Computed values

According to DFT-PBEsol, cubic NbNiCuAl [F$\bar{4}$3m] has an E$_f$ of -0.3 eV atom⁻¹.
At the PET-OMat-S (machine-learned potential) level, triclinic Co$_2$Pd$_3$Pt$_5$Cu$_6$ [P1] shows an E$_f$ of 0.0 eV atom⁻¹.
At the DFT-HSE06 level, orthorhombic GaS [Pnnm] (remark: doubtful: it includes the strain energy of another functional's geometry) shows an E$_f$ of -0.7 eV atom⁻¹. In the lab, GaS (P63/mmc) shows a formation enthalpy of -210 kJ/mol (298 K, thermochemical tables).
According to DFT-HSE06, monoclinic SnGeO$_4$ [C2/m] has an E$_f$ of -1.6 eV atom⁻¹.
According to DFT-PBEsol, orthorhombic Ca$_2$SnTe$_3$ [Immm] has an E$_f$ of -1.2 eV atom⁻¹.
According to PBEsol+D3(BJ), CdHg2C3N6 [C2/m] (remark: doubtful: it includes the strain energy of another functional's geometry) has an E$_f$ of 0.3 eV atom⁻¹.
According to DFT-PBEsol, LuSeO3F [P21/m] has an E$_f$ of -2.4 eV atom⁻¹.
According to DFT (LDA), rhombohedral HgAsP [R3m] (remark: doubtful: it includes the strain energy of another functional's geometry) has an E$_f$ of 0.1 eV atom⁻¹.
At the DFT-PBEsol level, triclinic SnGeTeS$_3$ [P1] shows an E$_f$ of -0.2 eV atom⁻¹.
At the optB88-vdW level, monoclinic IrPd$_3$Ge$_2$Si$_2$ [Pm] (remark: doubtful: it includes the strain energy of another functional's geometry) shows an E$_f$ of -0.4 eV atom⁻¹.
At the DFT-PBEsol level, Sc2AsSe [R-3m] shows an E$_f$ of -1.6 eV atom⁻¹.
At the DFT-r2SCAN level, orthorhombic Ti$_5$ReMo$_2$ [Pmm2] shows an E$_f$ of -0.1 eV atom⁻¹.
At the HSE06+D3(BJ) level, W2Mo2S2Te5Se [Cm] (remark: doubtful: it includes the strain energy of another functional's geometry) shows an E$_f$ of -0.4 eV atom⁻¹.
At the SevenNet-l3i5 (machine-learned potential) level, D1a MoNi$_4$ shows an E$_f$ of -0.1 eV atom⁻¹.
At the DFT (LDA) level, trigonal Mg$_3$Ag$_2$Ga$_4$Al$_2$ [P$\bar{3}$m1] (remark: doubtful: it includes the strain energy of another functional's geometry) shows an E$_f$ of -0.1 eV atom⁻¹.
According to DFT-r2SCAN, monoclinic Sr$_2$Ag$_2$Ge [C2/c] has an E$_f$ of -0.4 eV atom⁻¹.
At the SCAN+rVV10 level, AgAuTe [C2/m] (remark: doubtful: it includes the strain energy of another functional's geometry) shows an E$_f$ of -0.1 eV atom⁻¹.
At the BEEF-vdW level, cubic LaAg$_4$Sn [F$\bar{4}$3m] shows an E$_f$ of -0.2 eV atom⁻¹.
At the DFT-r2SCAN level, tetragonal La$_4$AlInO [I4mm] shows an E$_f$ of -1.2 eV atom⁻¹.
At the MS1 level, tetragonal Ni$_2$Si [P4/nmm] (remark: doubtful: it includes the strain energy of another functional's geometry) shows an E$_f$ of -0.4 eV atom⁻¹. When Ni2Si (anti-PbCl2 type, low-temperature form, Pnma) is measured, the formation enthalpy is -132 kJ/mol, or -0.455 eV/atom (298 K).
At the WC level, Cd2ZnHgSe2Te2 [Cm] (remark: doubtful: it includes the strain energy of another functional's geometry) shows an E$_f$ of -0.3 eV atom⁻¹.
According to optB86b-vdW, orthorhombic FeNiB [Ima2] (remark: doubtful: it includes the strain energy of another functional's geometry) has an E$_f$ of -0.3 eV atom⁻¹.
At the DFT (LDA) level, monoclinic V$_2$CdBr$_6$ [C2/m] (remark: doubtful: it includes the strain energy of another functional's geometry) shows an E$_f$ of -1.3 eV atom⁻¹.
At the DFT-r2SCAN level, cubic Y$_2$AuZn [Fm$\bar{3}$m] shows an E$_f$ of -0.7 eV atom⁻¹.